MACE-MPA-0 (machine-learned potential) run on In2GaAlSb4 (Pmm2) finished: atomic volume = 32.8 Å³ per atom
DFT-LDA run on GaAlAsSb (P3m1) finished: atomic volume = 25.0 Å³ per atom
r²SCAN+SOC run on Nb finished: atomic volume = 18.0 Å³ per atom [experimental value: volume = 18.07 Å³/atom (diffraction)]
rigid-ion Morse (force field) run on beta-cristobalite O2Si (I-42d, tetragonal) (remark: doubtful) finished: atomic volume = 17.0 Å³ per atom [experimental value: O2Si (P3221): volume = 12.55 Å³/atom (diffraction)]